Crystal, Space group, System, Method, Remark, Result, experiment
GeSiO₄, "I-4, #82", "substitutional In impurity at the Si site, doped with 20% indium", GW (G₀W₀@r2SCAN), -, calculated largest spacing between adjacent energy levels near the Fermi level 4.782 eV; calculated E_gap (HOMO-LUMO) 1.181 eV, -
In₂GaN₃, "C222₁, #20", -, sX-LDA, -, calculated largest spacing between adjacent energy levels near the Fermi level 0.739 eV; calculated E_gap (HOMO-LUMO) 0.739 eV, -
RbK₂I₃, "P-3m1, #164", "neutral Rb antisite on the K site, 24 atoms per supercell", HISS, -, calculated largest spacing between adjacent energy levels near the Fermi level 5.291 eV; calculated E_gap (HOMO-LUMO) 5.291 eV, -
Zn3V2O8, Cmce, -, PBE0, -, calculated largest spacing between adjacent energy levels near the Fermi level 5.286 eV; calculated E_gap (HOMO-LUMO) 5.286 eV, "band gap = 2.96 eV (powder, UV-vis absorption edge with integrating sphere)"
In₅Al₂P₇, "P1, #1", "substitutional Si impurity at the In site (site 2 of 5), 1/10 substitution", WC, -, calculated largest spacing between adjacent energy levels near the Fermi level 1.278 eV; calculated E_gap (HOMO-LUMO) 0.000 eV, -
NaCl-type GaN, -, "substitutional Co impurity at the Ga site, doped with 6.25% cobalt", PBE0, -, calculated largest spacing between adjacent energy levels near the Fermi level 2.752 eV; calculated E_gap (HOMO-LUMO) 2.752 eV, "undoped GaN (phase not stated): band gap = 3.5 eV (300 K, direct, approximate)"
Ga₃Al₃P₂As₄, "Pmm2, #25", "substitutional Sn impurity at the Ga site (next to 3 As and 1 P), 1/6 substitution", hybrid DFT (HSE06), -, calculated largest spacing between adjacent energy levels near the Fermi level 1.585 eV; calculated E_gap (HOMO-LUMO) 0.000 eV, -
La₃CdAlS₇, "P6₃, #173", "neutral S interstitial, 24 atoms per supercell", hybrid DFT (HSE06), -, calculated largest spacing between adjacent energy levels near the Fermi level 2.576 eV; calculated E_gap (HOMO-LUMO) 2.576 eV, -
Na₂CoSnO₄, "P2/m, #10", "substitutional Cl impurity at the O site (3-fold site), 1/16 substitution", DFT (r2SCAN), -, calculated largest spacing between adjacent energy levels near the Fermi level 0.526 eV; calculated E_gap (HOMO-LUMO) 0.000 eV, -
KNa2LaCl6, R3, "neutral La-on-Na antisite (site 1 of 2), 30-atom cell", DFT (r2SCAN), -, calculated largest spacing between adjacent energy levels near the Fermi level 4.987 eV; calculated E_gap (HOMO-LUMO) 0.040 eV, -
Sn₃PtS₅Se₃, "Pm, #6", "substitutional N impurity at the S site (site 1 of 5), 1/10 substitution", HSE06+D3(BJ), -, calculated largest spacing between adjacent energy levels near the Fermi level 1.127 eV; calculated E_gap (HOMO-LUMO) 1.127 eV; net μ_spin per cell 1 μ_B; maximum site-projected spin moment 0.608 μ_B, -
Ga₃BN₃P, "P3m1, #156", "neutral H interstitial, 32 atoms per supercell", DFT (r2SCAN), -, calculated largest spacing between adjacent energy levels near the Fermi level 0.385 eV; calculated E_gap (HOMO-LUMO) 0.000 eV, -
CsCaInBr₆, "P312, #149", "substitutional Rb impurity at the Cs site, 1/6 substitution", optB88-vdW, -, calculated largest spacing between adjacent energy levels near the Fermi level 2.775 eV; calculated E_gap (HOMO-LUMO) 2.775 eV, -
tetragonal zircon BiVO4, I41/amd, "Sc substituting for Bi, 1 in 6", LDA+U, -, calculated largest spacing between adjacent energy levels near the Fermi level 2.718 eV; calculated E_gap (HOMO-LUMO) 2.718 eV, -
Cd₂MnHgTe₄, "Pmm2, #25", "substitutional Bi impurity at the Mn site, 1/4 substitution", hybrid DFT (HSE06), "doubtful: the moment doesn't fit the electron count, so bands are partly filled on this k-mesh", calculated largest spacing between adjacent energy levels near the Fermi level 1.071 eV; calculated E_gap (HOMO-LUMO) 0.000 eV; net μ_spin per cell 5 μ_B; maximum site-projected spin moment 4.610 μ_B, -
Mg3Zn4S2Se5, R3m, -, hybrid DFT (HSE06), -, calculated largest spacing between adjacent energy levels near the Fermi level 2.679 eV; calculated E_gap (HOMO-LUMO) 2.679 eV, -
Cd₂Hg₂S₃Se, "Pm, #6", -, r2SCANh+SOC, -, calculated largest spacing between adjacent energy levels near the Fermi level 0.898 eV; calculated E_gap (HOMO-LUMO) 0.898 eV, -
Ca₂SnTe₃, "C2/m, #12", "substitutional Bi impurity at the Sn site, 1/5 substitution", hybrid DFT (HSE06), -, calculated largest spacing between adjacent energy levels near the Fermi level 1.149 eV; calculated E_gap (HOMO-LUMO) 0.000 eV, -
Li₂ScRhO₄, "P2/m, #10", -, mTASK, -, calculated largest spacing between adjacent energy levels near the Fermi level 2.307 eV; calculated E_gap (HOMO-LUMO) 2.307 eV, -
orthorhombic Ba₂In₂O₅, -, "substitutional Ge impurity at the In site (6-fold site), 1/8 substitution", BLYP, -, calculated largest spacing between adjacent energy levels near the Fermi level 0.784 eV; calculated E_gap (HOMO-LUMO) 0.000 eV, "Ba2In2O5 (Ima2): optical gap = 2.94 eV (at an unstated temperature, by diffuse reflectance spectroscopy, on a polycrystal)"
reidite (ZrSiO4), I41/a, "La substituting for Zr, 1 in 4", sX-LDA, -, calculated largest spacing between adjacent energy levels near the Fermi level 4.402 eV; calculated E_gap (HOMO-LUMO) 0.672 eV; net μ_spin per cell 1 μ_B; maximum site-projected spin moment 0.433 μ_B, undoped ZrSiO4 (I41/amd): band gap = 7.1 eV (estimate from synchrotron-excited luminescence spectra)
InGa2As3, P-4m2, -, DFT (r2SCAN), -, calculated largest spacing between adjacent energy levels near the Fermi level 0.479 eV; calculated E_gap (HOMO-LUMO) 0.479 eV, -
famatinite-type InGa₃P₄, -, "substitutional Ge impurity at the In site, 1/4 substitution", DFT (r2SCAN), -, calculated largest spacing between adjacent energy levels near the Fermi level 1.071 eV; calculated E_gap (HOMO-LUMO) 0.000 eV, -
AgGaBr₂I₂, "P1, #1", "neutral vacancy on the Ag sublattice, 30 atoms per supercell", hybrid DFT (HSE06), -, calculated largest spacing between adjacent energy levels near the Fermi level 3.475 eV; net μ_spin per cell 1 μ_B; maximum site-projected spin moment 0.122 μ_B, -